DFT results

formula; space group; system; theory; V/N [Å³/atom]; expt.
wurtzite MgSe; P6_3mc; +1.5% [11-20] uniaxial strain; r2SCAN meta-GGA; 26.3; -
MgCu2GeTe4; I-42m; 6 GPa; vdW-DF-cx; 26.4; -
2H-BaNiO3; P63/mmc; +0.75% biaxial strain in the (10-10) plane; DFT (PBEsol); 13.0; unstrained BaNiO3 (P63/mmc): volume = 13.20 Å³/atom (diffraction)
CsBiSTe; R3m; -; DFT-LDA; 33.6; -
K2TlAsCl6; R3; -; r²SCAN+D4; 30.9; -
Rb2AuI; R-3m; -; SG4; 46.2; -
InGa2Al3As6; P3m1; -; SOGGA; 23.4; -
W2Al2S5O3; P1; -; AM05; 15.6; -
GaPO4; I-4; -; DFT (PBEsol); 14.9; GaPO4 (P3121): volume = 12.74 Å³/atom (293 K, diffraction)
Fe2GaB2; Cmmm; -; HSE06 hybrid DFT; 9.2; -
ordered NbAs0.25P0.75; C2; (001) in-plane biaxial strain of +0.75%; DFT (PBEsol); 16.1; -
ordered Pb2CdSe0.5S1.5Te; Cm; -; r2SCAN meta-GGA; 27.5; -